- CoPdSn2 (10-10) (P-3m1, trigonal), 3.4 Å film: DFT-PBEsol average distance from each atom to its closest neighbor 2.516 Å, film thickness (nucleus to nucleus) 1.775 Å, shortest interatomic distance 2.488 Å
- Ba5Ga (110) (P4/mmm, tetragonal), 8.8 Å film: DFT (LDA) (remark: doubtful: it includes the strain energy of another functional's geometry) E_surf 0.59 J m⁻²
- TaReSi (P-62m), (10-10) surface, 11.8 Å film: hybrid DFT (HSE06) (remark: doubtful: it includes the strain energy of another functional's geometry) E_surf 2.66 J m⁻²
- Pt3TaTeSe7 (Pm), sheet, 2 layers: HSE06+D3(BJ) (remark: doubtful) workfunction 4.66 eV
- half-Heusler LuPtSb (110), 13.7 Å film: DFT-PBEsol workfunction 3.77 eV
- lutetium polonide (110) (Fm-3m, cubic), 13.0 Å film: DFT (r2SCAN) average distance from each atom to its closest neighbor 3.073 Å, film thickness (nucleus to nucleus) 11.77 Å, shortest interatomic distance 3.038 Å
- SrPtPdO6 (11-20) (P312, trigonal), 10.4 Å film: DFT (r2SCAN) calculated energy band gap 0.00 eV
- Li2NbVSe4 (P-6m2), (11-20) surface, 6.8 Å film: DFT-PBEsol workfunction 4.40 eV
- Ba2YInSe5 (P21, monoclinic), As_Se defect (next to 1 Y), 1 in 20: PET-OMat-S (machine-learned potential) ΔE_sub 2.44 eV
- La3MnGaS7 (P63, hexagonal): DFT (LDA) (remark: not the ground state) total magnetic moment per atom 0.42 μB/atom
- In2SbSe (110) (P4/mmm, tetragonal), 8.9 Å film: DFT (r2SCAN) (remark: doubtful) density of states within about 0.2 eV of the Fermi energy 0.233 states/eV per atom
- Co3Ni5Cu2 (P3m1, trigonal): SevenNet-l3i5 (machine-learned potential) Hill-averaged shear modulus GH 72.95 GPa, modulus of elasticity (Hill average) 197.0 GPa, elastic modulus C11 342.2 GPa, elastic modulus C12 200.1 GPa, elastic modulus C13 137.8 GPa, elastic modulus C33 346.5 GPa
- HfTa3Mn8 (P3m1, trigonal): DFT (r2SCAN) (remark: doubtful: the cells may be in different spin or electronic states, so their differences needn't come from the stated change) unit-cell parameter a 5.007 Å, unit cell dimension c 7.902 Å
- Sc3InGaN5 (Imm2, orthorhombic): HISS calculated energy band gap 2.79 eV
- cobalt metal, (0001) slab, about 10 Å thick, with Fe for the outermost Co: DFT-PBEsol total magnetic moment per atom 1.88 μB/atom
- CaMnF6 (C2/m, monoclinic): SevenNet-l3i5 (machine-learned potential) V/N 17.2 Å3/atom
- Y3Sn7 (100) (Cmmm, orthorhombic), 6.5 Å film: DFT (LDA) (remark: doubtful: it includes the strain energy of another functional's geometry) E_surf 1.12 J m⁻²
- K2MgGeS4 (100) (C2, monoclinic), 7.1 Å film: DFT (r2SCAN) CBM depth below vacuum 1.63 eV
- ScOF (Fddd), neutral O vacancy, 48-atom cell, from the pure elements: hybrid DFT (HSE06) E_form 6.87 eV
- thortveitite-type Sc2Ge2O7 (C2/m), Li substituting for Ge, 25% Li: AK13 calculated max. energy gap near EF 3.306 eV, calculated ε(lowest unoccupied) − ε(highest occupied) 1.038 eV
- AgAlGeO4 (I-4, tetragonal), Zn_Al defect, 1 in 5: r2SCAN+rVV10 calculated max. energy gap near EF 1.965 eV, calculated ε(lowest unoccupied) − ε(highest occupied) 0.000 eV
- Rb2ZrBr6 (111) (Fm-3m, cubic), 18.4 Å film: hybrid DFT (HSE06) VBM depth below vacuum 7.13 eV
- VNi2Al (110) (P4/mmm, tetragonal), 5.6 Å film: DFT (r2SCAN) (remark: doubtful: the cells may be in different spin or electronic states, so their differences needn't come from the stated change) density of states within about 0.2 eV of the Fermi energy 0.855 states/eV per atom
- discandium carbide (11-20) (P-3m1, trigonal), 6.6 Å film: hybrid DFT (HSE06) density of states within about 0.2 eV of the Fermi energy 0.331 states/eV per atom
- Cd3Hg2Zn2S7 (Cm, monoclinic), Bi_Hg defect (site 1 of 2), 1 in 6: SevenNet-0 (machine-learned potential) ΔE_sub -0.15 eV
- MgSiO3 post-perovskite (Cmcm), Bi substituting for Si, 25% Bi: DFT (LDA) net spin magnetic moment per cell 1 μ_B, largest local spin magnetic moment μ_spin 0.367 μ_B
- NiTa2O6 (P42/mnm): DFT-PBEsol V/N 11.2 Å3/atom; vs measured: volume = 11.33 Å³/atom (diffraction)
- HfTi3Al2C2 (P3m1, trigonal), neutral C_i defect, 32-atom cell, from the pure elements: DFT (r2SCAN) E_form 0.99 eV
- TiTaW2 (010) (Imm2, orthorhombic), 6.8 Å film: vdW-DF2 workfunction 4.90 eV
- Fe2NiB (100) (Pnma, orthorhombic), 7.9 Å film: TASK total magnetic moment per atom 1.44 μB/atom
- body-centered cubic vanadium metal: DFT-PBEsol unit-cell parameter a 2.959 Å; vs measured: a = 3.024 Å (bcc)
- Ba2PtSi (R3m, rhombohedral), neutral Pt_Si defect, 28-atom cell, from the pure elements: PET-MAD-S 1.6 (machine-learned potential) E_form -0.12 eV